DFT results

Crystal & Symmetry & Case & measured & Functional & Remark & Result \\
\hline
BiSbTe₃ & Cm & free-standing 2D crystal, 1-layer slab & - & PBEsol+D3 & - & direction-averaged hole mass mh (harmonic mean) 0.463 mₑ \\
LiO₃Ta & C2/m & - & - & PBEsol & doubtful & direction-averaged hole mass mh (harmonic mean) 1.450 mₑ \\
Al₃Ga₂N₆Sc & C2/m & - & - & PBE & - & direction-averaged hole mass mh (harmonic mean) 0.536 mₑ; polycrystalline shear modulus in the Voigt-Reuss-Hill approximation 154.8 GPa; VRH-averaged elastic modulus E 377.4 GPa; highest zone-center phonon frequency of the computed cell 688.5 cm⁻¹; mixing enthalpy with respect to R3̄m ScAlN₂ and R3̄m GaAlN₂ 3.240 meV/atom \\
Mg₃N₆Si₂Sn & P31m & - & - & PBE & doubtful & direction-averaged hole mass mh (harmonic mean) 1.533 mₑ \\
Sn2PtS2Se4 & Cm & - & - & GLLB-SC & - & direction-averaged hole mass mh (harmonic mean) 0.384 mₑ \\
LiVF3 & R3c & - & - & PBEsol+U & doubtful & direction-averaged hole mass mh (harmonic mean) 4.577 mₑ \\
GeInO₇ScSi & P1 & - & - & PBEsol & - & direction-averaged hole mass mh (harmonic mean) 1.998 mₑ; mixing enthalpy with respect to Cm Sc₂GeSiO₇ and Cm In₂GeSiO₇ 2.443 meV/atom \\
HfGeSi4N8 & Pm & - & - & mBJ & doubtful & direction-averaged hole mass mh (harmonic mean) 1.957 mₑ \\
Ge₃N₈Sn₃ & Pm & - & - & PBEsol+D3 & doubtful & direction-averaged hole mass mh (harmonic mean) 0.985 mₑ \\
C₂Si₃Sn & P321 & - & - & r²SCAN & - & direction-averaged hole mass mh (harmonic mean) 0.316 mₑ; highest zone-center phonon frequency of the computed cell 839.3 cm⁻¹; mixing enthalpy with respect to P6̄m2 SiSn and P6̄m2 SiC 239.6 meV/atom \\
Al₄Bi₂PSb & I4̄2m & - & - & PBEsol & - & direction-averaged hole mass mh (harmonic mean) 0.115 mₑ \\
Cd₄HgSe₃Te₃Zn & Cm & - & - & r²SCAN & - & direction-averaged hole mass mh (harmonic mean) 0.189 mₑ; mixing enthalpy with respect to Cm Cd₅ZnSe₃Te₃ and Cm Hg₅ZnSe₃Te₃ 5.997 meV/atom \\
orthorhombic SiP2 & Pbam & sheet, 2 layers & - & PBE+D3(BJ) & - & direction-averaged hole mass mh (harmonic mean) 1.051 mₑ \\
Cu3BrI2 & Imm2 & - & - & PW91 & - & direction-averaged hole mass mh (harmonic mean) 0.407 mₑ \\
IrSSb & Pmn2₁ & - & - & LDA & - & direction-averaged hole mass mh (harmonic mean) 0.431 mₑ \\
In3Al3P2As4 & C222 & - & - & PBE & - & direction-averaged hole mass mh (harmonic mean) 0.143 mₑ \\
N₈O₆Sc₃Si₆Y & Cm & - & - & PBEsol & - & direction-averaged hole mass mh (harmonic mean) 1.696 mₑ \\
Ge₄SSeTe₂ & Pm & free-standing 2D crystal, 1-layer slab & - & LDA & - & direction-averaged hole mass mh (harmonic mean) 0.179 mₑ \\
MnO₆SnSr₂ & P3̄m1 & - & - & AM05+U & - & direction-averaged hole mass mh (harmonic mean) 1.787 mₑ; largest on-site spin moment 3.121 μ_B \\
P-AuBr & - & free-standing 2D crystal, layer count 3 & - & PBE+D3(BJ) & doubtful & direction-averaged hole mass mh (harmonic mean) 0.503 mₑ \\
YScTa2O8 & P2 & - & - & r²SCAN & doubtful & direction-averaged hole mass mh (harmonic mean) 2.683 mₑ \\
AlGaInO₆Sc & Cm & - & - & PBE & doubtful & direction-averaged hole mass mh (harmonic mean) 3.040 mₑ \\
Cd₄S₂SeTe & Cm & - & - & r²SCAN & - & direction-averaged hole mass mh (harmonic mean) 0.332 mₑ \\
WMoS2Se2 & Pm & sheet, 2 layers & - & PBE+D3(BJ) & - & direction-averaged hole mass mh (harmonic mean) 1.124 mₑ \\
δ-GaSe & P6₃mc & - & GaSe (P63mc): hole mass 1.17 m_e (film, 3 layers, in the basal plane, room-temperature ARPES) & LDA & - & direction-averaged hole mass mh (harmonic mean) 0.193 mₑ \\
GeSeSn₂Te₂ & P3m1 & - & - & GLLB-SC & - & direction-averaged hole mass mh (harmonic mean) 0.284 mₑ \\
Li₂NbO₆Ta & Fm3̄m & - & - & PBEsol & doubtful & direction-averaged hole mass mh (harmonic mean) 1.629 mₑ \\
CsKAgInCl6 & F-43m & - & - & PBE & doubtful & direction-averaged hole mass mh (harmonic mean) 0.621 mₑ \\
GeSi₄Sn & Cm & - & - & PBEsol & doubtful: the gap is so narrow that the bands may be inverted & direction-averaged hole mass mh (harmonic mean) 0.158 mₑ \\
CsGaS2-mC16 & C2/c & - & - & rev-vdW-DF2 & - & direction-averaged hole mass mh (harmonic mean) 2.147 mₑ \\
Cd₁₂S₉Se₂Te & P31m & - & - & r²SCAN & - & direction-averaged hole mass mh (harmonic mean) 0.376 mₑ; mixing enthalpy with respect to P3m1 Cd₄S₃Se and P3m1 Cd₄S₃Te -0.798 meV/atom \\
CaHfRb₂Se₄ & C2/m & - & - & PBEsol & - & direction-averaged hole mass mh (harmonic mean) 0.408 mₑ; polycrystalline shear modulus in the Voigt-Reuss-Hill approximation 23.93 GPa; VRH-averaged elastic modulus E 59.61 GPa \\